DFT results

According to HSE06, orthorhombic AgCsCl₂ (No. 33) has a computed bandgap of 3.64 eV. When AgCsCl2 (Cmcm) is measured, the optical gap is 4.17 eV (powder, UV-vis spectrum).
According to r2SCAN, tetragonal Cr₂EuAs₂ (No. 139) has a net magnetization of 0.00 μB/atom.
According to r2SCAN+U, KCo2F7 (I4/mmm) has a volume of 12.1 Å³ per atom.
At the r2SCAN level, hexagonal Fe₃Sb (No. 194) shows a crystallographic density D_x of 8.36 g/cm3, an energy relative to competing phases of 72 meV atom⁻¹, a cohesive energy per atom of 4.06 eV per atom and an electronic DOS g(E_F) of 0.46 per eV per atom.
At the r2SCAN level, half-Heusler PdMnSb (No. 216) shows a net magnetization of 1.40 μB/atom. As measured, PdMnSb (F-43m) has a saturation moment per atom of 1.32 μB (C1b).
According to PBE, orthorhombic HfZnKF₇ (No. 63) has a net magnetization of 0.00 μB/atom.
At the r2SCAN level, hexagonal GaNiTi (No. 194) (spin-unpolarized) shows a volume of 13.6 Å³ per atom. When GaNiTi (P-62m) is measured, the volume is 14.08 Å³/atom (diffraction).
At the PBE level, Fe2Co5Ga (I4/mmm) shows a maximum magnetic moment on an individual atom of 2.78 μ_B, a magnetization of 1.67 T, a spin polarization ratio at the Fermi energy (absolute value) of 59 % and an E(lowest non-FM order) − E(FM) of 161 meV per magnetic atom.